Formula; Space group; Case; Method; Remark; Result; measured
PbSrSn2O6; Fm-3m, no. 225; -; MACE-MPA-0 (machine-learned potential); -; "isotropic aggregate V_P 5.637 km s⁻¹; v_t (polycrystal) 3.242 km s⁻¹; θ_D from elastic constants 445.8 K"; -
Al3V3N8; P-6, no. 174; constrained to the Ga3V3N8 lattice; DFT (PBEsol); -; "average nearest-neighbor distance 1.791 Å; ⟨d⟩ from the Al site to its 4 NNs 1.898 Å"; -
RbBr; Pm-3m, no. 221; under biaxial strain of +2% in the (001) plane, other dimensions fixed; optB88-vdW; -; calculated E_g^dir 4.107 eV; unstrained RbBr (NaCl structure, Fm-3m): band gap 7.2 eV
MgTiB4; Pmmm, no. 47; -; DFT (PBEsol); -; enthalpy of formation -0.57 eV atom⁻¹; -
ZrSiO4; F-43m, no. 216; -; DFT (PBE); -; enthalpy of formation -3.01 eV atom⁻¹; ZrSiO4 (I41/amd): formation enthalpy -2035 kJ/mol, or -3.516 eV/atom (powder, 298 K, oxide melt solution calorimetry)
BaCaF4; R-3m, no. 166; +2% isotropic strain within the (0001) plane; DFT (PBE); -; average volume per atom 17.7 Å³ per atom; -
GeBi2S4; R-3m; -; DFT-LDA; doubtful: it relaxed to a cell whose proportions differ from the given one's by over 8%; bulk elastic modulus 58 GPa; -
In2SeS; P-6m2, no. 187; -; PBE+D3(BJ); doubtful; "density ρ 5.094 g/cc; c-axis length 16.35 Å"; -